Calculated properties

Compound  Symmetry  System  Functional  Remark  Result  experimental value
InGa3Al4As8  C2  neutral Al vacancy (site 1 of 3), 32-atom cell  PBEsol  -  theoretical maximum gap around the Fermi energy 0.525 eV; theoretical gap between the highest occupied and lowest unoccupied levels 0.000 eV  -
Sc3AlN4  P2/m  Ge substituting for Al, 1 in 4  LDA  -  theoretical maximum gap around the Fermi energy 0.253 eV; theoretical gap between the highest occupied and lowest unoccupied levels 0.000 eV  -
Al₄O₇Sr  C2/c, No. 15  Pb_Al (site 1 of 2), substituted fraction x = 1/16  HSE06  -  theoretical maximum gap around the Fermi energy 2.420 eV; theoretical gap between the highest occupied and lowest unoccupied levels 1.630 eV; net μ_spin per cell 1 μB; maximum local spin moment 0.263 μB  Al4O7Sr (C2/c): optical gap 5.11 eV (powder, doped with 15% Dy3+, combustion synthesis, UV absorption)
ilmenite-type MgO₃Ti  -  -  HSE06  -  theoretical maximum gap around the Fermi energy 5.370 eV; theoretical gap between the highest occupied and lowest unoccupied levels 5.370 eV  band gap 3.7 eV (298 K)
MgS₂Zn  Pna2₁, No. 33  O_S (site 2 of 2), substituted fraction x = 1/16  evGW0@r²SCAN  -  theoretical maximum gap around the Fermi energy 4.327 eV; theoretical gap between the highest occupied and lowest unoccupied levels 4.327 eV  -
GeI₂  R3̄m, No. 166  -  r²SCAN+rVV10  -  theoretical maximum gap around the Fermi energy 2.187 eV; theoretical gap between the highest occupied and lowest unoccupied levels 2.187 eV  GeI2 (P-3m1): band gap 2.59 eV (optical measurement)
Hf₄S₄Se₆Zr  -  two-dimensional structure  HSE06  -  theoretical maximum gap around the Fermi energy 1.475 eV; theoretical gap between the highest occupied and lowest unoccupied levels 1.475 eV  -
CdPb₂Te₃  Immm, No. 71  v_Pb⁰, 30-site supercell  r²SCAN+rVV10  -  theoretical maximum gap around the Fermi energy 0.432 eV; theoretical gap between the highest occupied and lowest unoccupied levels 0.000 eV  -
S₇SeZn₈  P4̄m2, No. 115  Hg_Zn (site 3 of 4), 6.25% Hg substitution  HSE06  -  theoretical maximum gap around the Fermi energy 2.677 eV; theoretical gap between the highest occupied and lowest unoccupied levels 2.677 eV  -
scheelite GeO₄Zr  -  -  PBEsol  -  theoretical maximum gap around the Fermi energy 3.921 eV; theoretical gap between the highest occupied and lowest unoccupied levels 3.921 eV  -
AlO₄W  C2/m, No. 12  Ir_Al, substituted fraction x = 1/8  LDA  -  theoretical maximum gap around the Fermi energy 0.555 eV; theoretical gap between the highest occupied and lowest unoccupied levels 0.555 eV  -
keatite (O₂Si)  P4₃2₁2, No. 96  F_O (site 1 of 3), substituted fraction x = 1/24  r²SCAN0  doubtful  theoretical maximum gap around the Fermi energy 4.326 eV  undoped O2Si (phase not stated): band gap 9.0 eV (indirect)
Mg₃S₅SeZn₃  Cm, No. 8  v_S⁰ (site 2 of 3), 36-site supercell  PBEsol+D3  -  theoretical maximum gap around the Fermi energy 2.269 eV; theoretical gap between the highest occupied and lowest unoccupied levels 2.269 eV  -
Pb₃S₄SeSn₂  I4mm, No. 107  -  HSE06  doubtful: the k-points may have missed a band edge, or a crossing of bands  theoretical maximum gap around the Fermi energy 0.240 eV; theoretical gap between the highest occupied and lowest unoccupied levels 0.240 eV  -
H₆LiNaSi  P312, No. 149  -  TASK  -  theoretical maximum gap around the Fermi energy 4.646 eV; theoretical gap between the highest occupied and lowest unoccupied levels 4.646 eV  -
O₃SeZn  Pnma, No. 62  Ag_Zn, substituted fraction x = 1/8  r2SCAN  -  theoretical maximum gap around the Fermi energy 3.296 eV; theoretical gap between the highest occupied and lowest unoccupied levels 0.501 eV  -
CaCs₂I₄  I4/mmm, No. 139  -  DD-r²SCANH  -  theoretical maximum gap around the Fermi energy 6.297 eV; theoretical gap between the highest occupied and lowest unoccupied levels 6.297 eV  -
Al₃Ga₅Sb₈  Amm2, No. 38  v_Ga⁰ (site 2 of 3), 32-site supercell  optB86b-vdW  -  theoretical maximum gap around the Fermi energy 0.256 eV; theoretical gap between the highest occupied and lowest unoccupied levels 0.000 eV  -
LT-GePtTi  -  Mo_Ge, substituted fraction x = 1/8  HSE06  -  theoretical maximum gap around the Fermi energy 1.032 eV; theoretical gap between the highest occupied and lowest unoccupied levels 1.032 eV; net μ_spin per cell 2 μB; maximum local spin moment 1.361 μB  -
Zr3GeO8  I-42m  Cu substituting for Ge, 1 in 4  HSE12  -  theoretical maximum gap around the Fermi energy 3.405 eV; theoretical gap between the highest occupied and lowest unoccupied levels 2.280 eV; net μ_spin per cell 3 μB; maximum local spin moment 1.119 μB  -
Al₃AsP₂  P3m1, No. 156  Ge_As, substituted fraction x = 1/4  r2SCAN  doubtful: the moment doesn't fit the electron count, so bands are partly filled on this k-mesh  theoretical maximum gap around the Fermi energy 0.900 eV; theoretical gap between the highest occupied and lowest unoccupied levels 0.000 eV  -
CdHg₃S₅Zn  Cm, No. 8  v_S⁰ (site 2 of 5), 30-site supercell  r²SCAN+rVV10  -  theoretical maximum gap around the Fermi energy 0.770 eV; theoretical gap between the highest occupied and lowest unoccupied levels 0.770 eV  -
Bi₂MnO₆Zn  R3, No. 146  Oᵢ⁰, 30-site supercell  r²SCAN+rVV10  -  theoretical maximum gap around the Fermi energy 1.365 eV; theoretical gap between the highest occupied and lowest unoccupied levels 1.365 eV  -
AgAlSe₄Zn₂  I4̄2m, No. 121  Br_Se, substituted fraction x = 1/16  r2SCAN  -  theoretical maximum gap around the Fermi energy 1.580 eV; theoretical gap between the highest occupied and lowest unoccupied levels 0.000 eV  -
S₂Sn  R3̄m, No. 166  -  HSE06  -  theoretical maximum gap around the Fermi energy 2.258 eV; theoretical gap between the highest occupied and lowest unoccupied levels 2.258 eV  S2Sn (phase not stated): band gap 2.18 eV (bulk)
CaGaLiN₂  P2₁/c, No. 14  -  DD-RSH-CAM  -  theoretical maximum gap around the Fermi energy 4.003 eV; theoretical gap between the highest occupied and lowest unoccupied levels 4.003 eV  -
In5Al3Sb8  Amm2  P substituting for Sb (site 4 of 6), 1 in 16  B3PW91  -  theoretical maximum gap around the Fermi energy 1.156 eV; theoretical gap between the highest occupied and lowest unoccupied levels 1.156 eV  -
Mg₂O₄Si  Cmc2₁, No. 36  Pd_Mg (4-fold site), substituted fraction x = 1/12  HSE06  -  theoretical maximum gap around the Fermi energy 3.729 eV; theoretical gap between the highest occupied and lowest unoccupied levels 3.729 eV  undoped Mg2O4Si (forsterite, Pnma): band gap 8.4 eV (single crystal)
MgO₄Zn₃  P2₁/m, No. 11  v_Zn⁰ (site 1 of 3), 32-site supercell  M06-SX  -  theoretical maximum gap around the Fermi energy 2.967 eV; theoretical gap between the highest occupied and lowest unoccupied levels 0.000 eV; net μ_spin per cell 2 μB; maximum local spin moment 0.323 μB  Mg0.25Zn0.75O (alloy, wurtzite, P63mc): band gap 3.8 eV (film, 300 K, optical absorption)
O₁₂Pb₄TiZr₃  Cm, No. 8  S_O (site 2 of 7), 4.17% S substitution  GW (G0W0 from r²SCAN)  -  theoretical maximum gap around the Fermi energy 3.004 eV; theoretical gap between the highest occupied and lowest unoccupied levels 3.004 eV  -
As₂Ga₃In₃P₄  Pmm2, No. 25  P_In⁰ (next to 2 As and 2 P), 24-site supercell  r²SCAN+D3(BJ)  -  theoretical maximum gap around the Fermi energy 0.486 eV; theoretical gap between the highest occupied and lowest unoccupied levels 0.486 eV  -
GaIn₃N₆Sc₂  C2/m, No. 12  -  HSE06  doubtful: the cell's symmetry or starting geometry may have kept it from a lower structure  theoretical maximum gap around the Fermi energy 1.484 eV; theoretical gap between the highest occupied and lowest unoccupied levels 1.484 eV  -